Computed values

[GGA-PBEsol] CoPd2Sc4Zn (R-3m): atomic volume = 16.9 Å³ per atom
[BEEF-vdW] CoFeGaRu (F-43m): density of electronic states g(E) within roughly 0.4 eV on either side of the Fermi level = 0.755 states/eV per atom, spin polarisation near the Fermi level = 10.95 %, max. atomic spin moment m_s = 2.790 μB
[SOGGA] MoPd2 (Cmcm): density of electronic states g(E) within roughly 0.2 eV on either side of the Fermi level = 0.566 states/eV per atom
[GGA-PBEsol] (10-11) Cu6Zn surface (R-3), 4.2 Å thin film: surface formation energy = 1.96 J/m²
[GGA-PBEsol] CsFrH2O2 (Cm): bulk modulus = 23 GPa
[optB86b-vdW] NiRuSi (Pnma): calculated bandgap energy = 0.00 eV
[r2SCAN+rVV10] Pd2PtRu3Si3 (Pm), neutral Ru vacancy (VRu) (next to 3 Pd, 2 Pt, 3 Ru and 5 Si), 36-atom simulation cell: density of electronic states g(E) within roughly 0.4 eV on either side of the Fermi level = 0.602 states/eV per atom
[r²SCAN] Pd6WZn (P4/mmm), Fe incorporated on the Pd sublattice (FePd) (next to 8 Pd, 2 W and 2 Zn), 1 out of 24: density of electronic states g(E) within roughly 0.4 eV on either side of the Fermi level = 0.435 states/eV per atom, spin polarisation near the Fermi level = -26.05 %, M_tot per cell = 0.795 μB, max. atomic spin moment m_s = 2.932 μB
[r2SCAN+D3(BJ)+SOC] Ti3Mo4RuN8 (Cm): density of electronic states g(E) within roughly 0.4 eV on either side of the Fermi level = 0.342 states/eV per atom
[GGA-PBEsol] BaCuMnSe3 (Cmcm), neutral antisite Mn on the Cu sublattice (MnCu), 36-atom simulation cell: average outward displacement of the defect's nearest neighbors = 0.019 Å, largest displacement of a host atom = 0.108 Å
[r²SCAN] (11-20) Ni2PtSi3 surface (R3m), 3.7 Å thin film (remark: doubtful: the cells may differ in a second way, such as a distortion that only some of them made, so their differences needn't come from the stated change): separation of the film's two opposite outermost atomic planes = 2.570 Å
[GGA-PBEsol] Ag6GeO8S (I4_1/amd): atomic volume = 13.5 Å³ per atom [measured: volume 14.42 Å³/atom (diffraction)]
[GGA-PBEsol] B2Ir2Y (Fddd): atomic volume = 14.3 Å³ per atom [measured: volume 14.40 Å³/atom (diffraction)]
[r²SCAN] CuIn3La3Pd2 (P31m), neutral antisite Pd on the In sublattice (PdIn), 27 atoms per supercell, pure elements as reference: E_form = 0.27 eV
[GGA-PBEsol] Hf2Si (dihafnium silicide) (P-62m), (10-10) face, 6.3 Å thin film: WF = 4.02 eV
[DD-RSH-CAM] Pt4S10Sn (C2/m): calculated max. energy gap near E_F = 1.506 eV, calculated energy gap between occupied and unoccupied states = 1.506 eV
[TM] chalcopyrite AgAlS2 (I-42d), neutral Ag vacancy, 40-atom cell, from the pure elements (remark: doubtful: it includes the strain energy of another functional's geometry): E_form = 1.00 eV
[HSE] MgScGa (P31m), Si substituting for Ga (next to 6 Mg and 3 Sc), 1 in 9: density of electronic states g(E) within roughly 0.4 eV on either side of the Fermi level = 0.375 states/eV per atom
[r²SCAN] tetragonal perovskite strontium hafnate, In incorporated on the Hf sublattice (InHf), 1 out of 6: substitution energy = 8.38 eV
[HSE] AlGaInSb3 (P3m1), neutral In vacancy (VIn) (site 2 of 2), 36-atom simulation cell (remark: doubtful): M_tot per cell = 0.001 μB, max. atomic spin moment m_s = 0.180 μB
[GGA-PBEsol] CoIr2Pt (R3m): atomic volume = 13.5 Å³ per atom
[GGA-PBEsol] CGe7 (P-43m): density of electronic states g(E) within roughly 0.4 eV on either side of the Fermi level = 0.121 states/eV per atom
[r²SCAN] NbNi2 (P6_3/mmc): atomic volume = 12.7 Å³ per atom
[HSEsol] (0 1 0) CsRbSbTl surface (Imm2), 9.3 Å thin film: calculated E_g (direct) = 0.532 eV